SnVSe₄ (No. 12)
functional: r²SCAN+rVV10
maximum spin moment within an atomic sphere: 1.42 μB

HfFeNiAl (No. 216)
functional: r²SCAN
maximum spin moment within an atomic sphere: 1.56 μB

La2Co2PdP4 (P-4m2)
functional: r²SCAN
maximum spin moment within an atomic sphere: 0.99 μB

Sr2PaO4 (Pbam)
functional: r²SCAN
maximum spin moment within an atomic sphere: 0.65 μB
ΔE (lowest non-altermagnetic order minus lowest altermagnetic order): -6.3 meV per magnetic atom

Co5ZnGa4 (P4/mmm)
functional: r²SCAN
maximum spin moment within an atomic sphere: 1.02 μB

Cs₂Np₂SnSe₆ (No. 12)
functional: r²SCAN+rVV10
maximum spin moment within an atomic sphere: 3.10 μB

Sr₆CuRu₂O₁₂ (No. 12)
functional: r²SCAN+U
maximum spin moment within an atomic sphere: 1.44 μB

FeTe₂O₅Cl (No. 14)
functional: r²SCAN+U+rVV10
maximum spin moment within an atomic sphere: 3.94 μB
ΔE (lowest non-altermagnetic order minus lowest altermagnetic order): -3.8 meV per magnetic atom
expt.: ordered moment 4 μB (for Fe, roughly, the largest amplitude in an elliptical, modulated cycloid, at 6 K, by neutron diffraction, on a single crystal)

LiFeW₂O₈ (No. 15)
functional: r²SCAN+U
maximum spin moment within an atomic sphere: 4.01 μB
expt.: ordered moment 4.2 μB (monoclinic wolframite-type double tungstate, for Fe, 5 K, neutron powder diffraction)

MgInVO₄ (No. 12)
functional: r²SCAN+U
maximum spin moment within an atomic sphere: 1.58 μB
ΔE (lowest non-altermagnetic order minus lowest altermagnetic order): -1.2 meV per magnetic atom

V₃Mo₃Fe (No. 11)
functional: r²SCAN
maximum spin moment within an atomic sphere: 2.32 μB

Tl2CuCl2F2 (Cmce)
functional: r²SCAN+U+rVV10
maximum spin moment within an atomic sphere: 0.70 μB
ΔE (lowest non-altermagnetic order minus lowest altermagnetic order): -4.8 meV per magnetic atom

NaPtIrO6 (P-31c)
functional: r²SCAN
maximum spin moment within an atomic sphere: 0.70 μB

CrMnB₂ (No. 38)
functional: r²SCAN
maximum spin moment within an atomic sphere: 2.35 μB

ZnVMoO₄ (No. 15)
functional: r²SCAN+U
maximum spin moment within an atomic sphere: 1.69 μB
avg. spin splitting (VBM − 1 eV to VBM): 0.067 eV
mean spin-splitting energy over the first 1 eV of the unoccupied bands: 0.093 eV
ΔE (lowest non-altermagnetic order minus lowest altermagnetic order): 14 meV per magnetic atom

Mg2VCl6 (C2/m)
functional: r²SCAN+U+rVV10
maximum spin moment within an atomic sphere: 2.49 μB

LaGdN₂ (No. 166)
functional: r²SCAN
maximum spin moment within an atomic sphere: 6.93 μB

Rb₂PbNpS₄ (No. 10)
functional: r²SCAN+rVV10
maximum spin moment within an atomic sphere: 2.96 μB

TlMnInBr₆ (No. 163)
functional: r²SCAN+U+rVV10
maximum spin moment within an atomic sphere: 4.56 μB

MgVSi₂O₆ (No. 15)
functional: r²SCAN+U
maximum spin moment within an atomic sphere: 2.27 μB

Cr₃GaCN (No. 164)
functional: r²SCAN
maximum spin moment within an atomic sphere: 2.32 μB

Th₃AmO₈ (No. 166)
functional: r²SCAN
maximum spin moment within an atomic sphere: 4.68 μB

Cr₆C₃N (No. 12)
functional: r²SCAN
maximum spin moment within an atomic sphere: 1.91 μB

NiTe₂O₅ (No. 62)
functional: r²SCAN+U
maximum spin moment within an atomic sphere: 1.70 μB
avg. spin splitting (VBM − 1 eV to VBM): 0.011 eV
mean spin-splitting energy over the first 1 eV of the unoccupied bands: 0.017 eV
ΔE (lowest non-altermagnetic order minus lowest altermagnetic order): 1.5 meV per magnetic atom